formula & symmetry & system & theory & result & measured \\
\hline
LiBa2Ag3S4 & Cm & - & r2SCAN+rVV10 & enthalpy of formation -1.25 eV/atom & - \\
yavapaiite (potassium iron(III) sulfate) & - & - & DFT (r2SCAN) & enthalpy of formation -1.70 eV/atom & formation enthalpy = -2042 kJ/mol (powder, 298 K, high-temperature oxide melt drop solution calorimetry) \\
Zn2GaHf2N5 & R3m & - & DFT (r2SCAN) & enthalpy of formation -1.06 eV/atom & - \\
orthorhombic LiMnP & Imma, No. 74 & - & DFT (r2SCAN) & magnetization M 0.00 μB per atom & - \\
hexagonal V$_4$FeP$_3$ & P6$_3$22, No. 182 & - & DFT (PBE) & enthalpy of formation -0.71 eV/atom & - \\
cubic GdScIr$_4$ & F$\bar{4}$3m, No. 216 & - & DFT (r2SCAN) & enthalpy of formation -0.80 eV/atom & - \\
monoclinic CuNiF$_5$ & C2/c, No. 15 & - & r2SCAN+U & average volume per atom 12.1 A^3/atom & - \\
tetragonal Mn$_2$FeO$_6$ & P4$_2$/mnm, No. 136 & - & r2SCAN+U & calculated smallest direct gap 0.12 eV & - \\
defect chalcopyrite CdAl$_2$Te$_4$ & - & - & r2SCAN+rVV10 & elastic shear modulus 18 GPa; Young's modulus E 46 GPa & - \\
rhombohedral NiCr$_2$GeO$_6$ & R3, No. 146 & - & DFT (r2SCAN) & magnetization M 0.40 μB per atom & - \\
rhombohedral Ni$_3$PbGeS$_2$ & R$\bar{3}$m, No. 166 & - & DFT (r2SCAN) & ρ 7.47 g cm⁻³; cohesive energy 4.09 eV/atom; DOS at the Fermi level 0.50 per eV per atom & - \\
tetragonal CeMn2Si2 & I4/mmm & - & DFT (r2SCAN) & ρ 5.71 g cm⁻³; ΔE vs. competing phases -76 meV/atom; cohesive energy 4.56 eV/atom; DOS at the Fermi level 0.81 per eV per atom & - \\
trigonal Ge$_2$As$_2$Te$_5$ & P$\bar{3}$m1, No. 164 & - & r2SCAN+D4 & enthalpy of formation -0.01 eV/atom & - \\
cubic Li$_2$RhGa & F$\bar{4}$3m, No. 216 & - & DFT (r2SCAN) & ρ 5.91 g cm⁻³; cohesive energy 3.35 eV/atom; DOS at the Fermi level 0.31 per eV per atom & - \\
trigonal Sr$_2$MgH$_6$ & P$\bar{3}$m1, No. 164 & NM calculation & DFT (r2SCAN) & elastic shear modulus 39 GPa; Young's modulus E 92 GPa & - \\
KFe2O4 & P-1 & - & r2SCAN+U+rVV10 & average volume per atom 13.6 A^3/atom & - \\